We ran r²SCAN on TiNb$_{2}$CN$_{2}$ (P3m1) (-2.4% uniaxial strain along [11-20]) and found that its atomic volume is 10.4 Å^3/atom.
We ran LDA on SnGeBi$_{4}$Te$_{8}$ (C2/m) and found that its atomic volume is 31.7 Å^3/atom.
When HfMoO$_{5}$ (Pmn2$_{1}$) (at 2 GPa) is calculated with GGA-PBE, the atomic volume is 14.4 Å^3/atom.
We ran GGA-PBE on Ge5Si11 (Pm) (-0.5% biaxial strain in the (001) plane) and found that its atomic volume is 21.2 Å^3/atom.
We ran LDA on Te (Pm$\bar{3}$m) and found that its atomic volume is 30.7 Å^3/atom. As measured, Te (P3221) has a volume of 33.77 Å³/atom (diffraction).
When In$_{2}$NP (Pmc2$_{1}$) (+2% uniaxial strain along [100]) is calculated with GGA-PBEsol, the atomic volume is 20.1 Å^3/atom.
We ran LDA on wurtzite CdSe and found that its atomic volume is 27.0 Å^3/atom. Experimentally, CdSe (P63mc) has a volume of 28.05 Å³/atom (diffraction).
When cubic CsPbBr$_{3}$ is calculated with LAK, the atomic volume is 43.1 Å^3/atom. Measurements on it find a volume of 40.45 Å³/atom (diffraction).
When wurtzite GaAs (+1.2% biaxial strain in the (0001) plane) is calculated with r²SCAN, the atomic volume is 23.2 Å^3/atom. As measured, unstrained GaAs (F-43m) has a volume of 22.59 Å³/atom (diffraction).
When Zr$_{3}$CN (R3c) (+1.2% biaxial strain in the (0001) plane) is calculated with GGA-PBE, the atomic volume is 15.3 Å^3/atom.
When GeSiC2 (P-4m2) (-1.5% biaxial strain in the (001) plane) is calculated with LDA, the atomic volume is 10.6 Å^3/atom.
When PtCo3Ge2Si2 (Pm) is calculated with rev-vdW-DF2, the atomic volume is 13.4 Å^3/atom.
We ran r²SCAN on KOsCa$_{2}$O$_{6}$ (Fm$\bar{3}$m) and found that its atomic volume is 14.8 Å^3/atom.
We ran GGA-PBE on Pb$_{4}$S$_{2}$SeTe (Cmmm) and found that its atomic volume is 30.4 Å^3/atom.
We ran Tersoff (force field) on SiO2 (P6222) (+2.4% biaxial strain in the (0001) plane) and found that its atomic volume is 14.5 Å^3/atom. When unstrained SiO2 (P6222) is measured, the volume is 13.23 Å³/atom (diffraction).
When Ti$_{4}$CN$_{3}$ (Cmmm) (+0.8% biaxial strain in the (010) plane) is calculated with GFN1-xTB (tight binding), the atomic volume is 9.5 Å^3/atom.
We ran PBE+D3(BJ) on BaCl2 (P-62m) and found that its atomic volume is 29.0 Å^3/atom. Experiment gives BaCl2 (Fm-3m) a volume of 32.95 Å³/atom (diffraction).
When AlB2-type TaB$_{2}$ (at 4 GPa) is calculated with SCAN, the atomic volume is 8.9 Å^3/atom. When TaB2 (P6/mmm) at ambient pressure is measured, the volume is 8.81 Å³/atom (diffraction).
We ran RPBE on Zr$_{3}$Mo$_{2}$Si$_{3}$ (P6$_{3}$/mcm) and found that its atomic volume is 17.4 Å^3/atom.
We ran GGA-PBE on GaAl$_{2}$N$_{3}$ (P3m1) (+1% biaxial strain in the (0001) plane) and found that its atomic volume is 11.2 Å^3/atom.
We ran GGA-PBEsol on Nb$_{3}$VWC$_{5}$ (R3m) and found that its atomic volume is 10.4 Å^3/atom.
We ran GGA-PBE on Hg$_{2}$SSe (R$\bar{3}$m) and found that its atomic volume is 23.1 Å^3/atom.
When MgZn$_{7}$O$_{8}$ (R3m) is calculated with rigid-ion Morse (force field), the atomic volume is 11.7 Å^3/atom.
We ran GGA-PBE on WMo$_{3}$N$_{2}$ (Imm2) and found that its atomic volume is 12.2 Å^3/atom.